At the DFT (r2SCAN) level, Cu₂CdTiS₄ [#121] (uniaxial strain ε = -0.5% along [100]) shows an average volume per atom of 20 Å3/atom.

According to hybrid DFT (HSE06), Sr₂PtH₄ [#139] has a calculated Eg of 1.4 eV.

At the DFT (r2SCAN) level, BaPdLiGa [#160] (at the lattice parameters of BaPdCuGa) (remark: without LO-TO splitting) shows a highest-frequency Γ mode without LO–TO splitting of 400 cm^-1.

According to DFT-LDA, PtNi2Al [I-4m2] has an enthalpy of formation of -0.6 eV atom⁻¹.

At the DFT (PBEsol) level, CaPtSi [#129] shows an enthalpy of formation of -0.8 eV atom⁻¹.

At the SCAN level, ScZrRu₂ [#225] (remark: doubtful: it includes the strain energy of another functional's geometry) shows an enthalpy of formation of -0.7 eV atom⁻¹.

According to r2SCAN+SOC, Sc₃AuZn₃Si₂ [#189] has a mean density of states in a window of roughly ±0.2 eV centred on EF of 0.224 states/eV per atom.

According to DFT-LDA, YSeF [#62] (remark: doubtful: it includes the strain energy of another functional's geometry) has an enthalpy of formation of -3.0 eV atom⁻¹.

Experiment gives AlP (cubic, F-43m) a density of 2.4 g/cm³ (300 K). At the DFT (r2SCAN) level, wurtzite AlP [#186] shows an a of 3.862 Å, a cell length c of 6.346 Å, a density of 2.348 g cm⁻³, a mean NN distance of 2.367 Å, a shortest Al–X distance (X in the first shell) of 2.367 Å and a maximum first-shell bond length around aluminum of 2.377 Å.

According to DFT (PBEsol), Sc₅Ga₃N₈ [#47] has a lowest q = 0 optical phonon frequency ν_opt (minus sign if imaginary) of 67.13 cm^-1.

According to TASK, LuMgPO [#166] has a CBM effective mass of 0.43 m₀.

At the r2SCAN+rVV10 level, HfSc₃Ga₄Sb₄ [#107] shows an average volume per atom of 22 Å3/atom.

According to DFT (PBEsol), VNb₆In [#200] has an electron-phonon resistivity at 300 K of 70 μΩ cm.

At the DFT (PBEsol) level, FrLaO₂ [#194] shows an enthalpy of formation of -2.6 eV atom⁻¹.

At the hybrid DFT (HSE06) level, Zr₄PdAu [#97] (at the lattice parameters of Zr₄PdCu) shows a lowest q = 0 optical phonon frequency ν_opt (minus sign if imaginary) of 106.0 cm^-1.

At the PET-MAD-S 1.6 (machine-learned potential) level, CsRb2SbF6 [R3] shows an elastic stiffness coefficient c44 of 6.55 GPa, a Γ-point frequency of the computational cell's topmost phonon branch of 456.6 cm^-1, a ΔH_mix relative to Rb₃SbF₆ (R3) and Cs₃SbF₆ (R3) of 2.649 meV atom⁻¹, a Poisson's ratio (Voigt–Reuss–Hill average) of 0.385, an isotropic aggregate VP of 2.784 km s⁻¹ and a shear sound speed (polycrystalline) of 1.206 km s⁻¹.

At the optPBE-vdW level, MgPtPd₂ [#123] shows an average volume per atom of 16 Å3/atom.

At the r2SCAN+rVV10 level, Ti₂Mn₂Ru [#166] (remark: doubtful) shows an average volume per atom of 15 Å3/atom.

Experiment gives ZnTe (F-43m) a volume of 28.22 Å³/atom (diffraction). According to r2SCANh, ZnTe [#181] has an average volume per atom of 26 Å3/atom.

According to DFT (PBEsol), Cs₂YbCl₄ [#139] (remark: without LO-TO splitting) has a highest-frequency Γ mode without LO–TO splitting of 248 cm^-1.

At the EAM (force field) level, L12 PdCu₃ (remark: without LO-TO splitting) shows a highest-frequency Γ mode without LO–TO splitting of 252 cm^-1.

According to DFT (r2SCAN), CuGa₃As₂Se₂ [#115] has a direction-averaged hole mass mh (harmonic mean) of 0.134 m₀.

According to AM05, Pt₇Au [#225] (remark: doubtful) has a mean density of states in a window of roughly ±0.2 eV centred on EF of 1.502 states/eV per atom.

At the DFT (r2SCAN) level, HfFePt₂ [#123] shows an a of 3.952 Å, a cell length c of 3.953 Å, a density of 16.80 g cm⁻³, a mean NN distance of 2.794 Å and a mean interatomic distance between iron and its 12 nearest neighbouring atoms of 2.795 Å.

According to DFT (PBEsol), PtCuAl₄ [#166] has a B0 of 119 GPa.

At the SevenNet-l3i5 (machine-learned potential) level, ScPt₂Ni [#123] shows a B0 of 190 GPa.

According to optPBE-vdW, Sr3NF3 [Pm-3m] has a direction-averaged hole mass mh (harmonic mean) of 0.560 m₀, a polycrystalline shear modulus in the Voigt-Reuss-Hill approximation of 39.80 GPa, a Young's modulus E in the Hill approximation of 97.86 GPa, an elastic stiffness coefficient c11 of 132.9 GPa and an elastic stiffness coefficient c12 of 23.93 GPa.

At the PBEsol+SOC level, NbWSeTe3 [P3m1] shows a calculated Eg of 0.0 eV.

At the DFT (PBEsol) level, MgHg3S2Te2 [R3m] (+2% biaxial strain in the (0001) plane) shows a lowest q = 0 optical phonon frequency ν_opt (minus sign if imaginary) of 17.44 cm^-1.

At the DFT (PBEsol) level, AgScAu₂Si₂ [#38] shows a mean density of states in a window of roughly ±0.4 eV centred on EF of 0.322 states/eV per atom and a Γ-point frequency of the computational cell's topmost phonon branch of 345.5 cm^-1.

According to SevenNet-l3i5 (machine-learned potential), YZrInGa [P4mm] has a lowest q = 0 optical phonon frequency ν_opt (minus sign if imaginary) of 82.47 cm^-1.

Experimentally, MoO3 (orthorhombic alpha-MoO3, Pnma) has a smallest direct gap of 3.2 eV (nanostructure, diffuse reflectance spectroscopy). According to HISS+SOC, MoO₃-II [#11] (uniaxial strain ε = -0.75% along [001]) has a calculated Eg^dir of 4.950 eV.